DFT results

Formula & Symmetry & System & Method & Atomic volume [A^3/atom] & measured \\
\hline
Ag₃GeS₄ & I4̄2m, #121 & - & SOGGA & 21.3 & - \\
SiSn & Imm2, #44 & 1 GPa & GFN1-xTB (tight binding) & 28.2 & - \\
Al₈BaSc₃ & P3m1, #156 & - & OFR2 & 19.5 & - \\
Mg2Zn5O7 & R3m & - & DFT (PBEsol) & 11.8 & - \\
Au2GeSe2Te & Imm2 & - & DFT-LDA & 25.8 & - \\
BaGaGe & P6̄m2, #187 & - & OFR2 & 26.8 & - \\
Cl₆MnNaSc & P312, #149 & - & HSE06 hybrid DFT & 25.3 & - \\
NiSi₄Zr & R3̄m, #166 & - & r2SCAN meta-GGA & 15.6 & - \\
Ga₂STe₂ & Imm2, #44 & 2 GPa & DFT-LDA & 25.7 & - \\
BaO₃Pb & R3̄, #148 & - & r2SCAN meta-GGA & 17.5 & BaO3Pb (C2/m): volume = 15.47 Å³/atom (diffraction) \\
ScPd2Zn & P4/mmm & - & PET-OMat-S (machine-learned potential) & 16.2 & - \\
Al₃Ir₂Mg₃Rh & P6̄2m, #189 & - & HSE06 hybrid DFT & 15.4 & - \\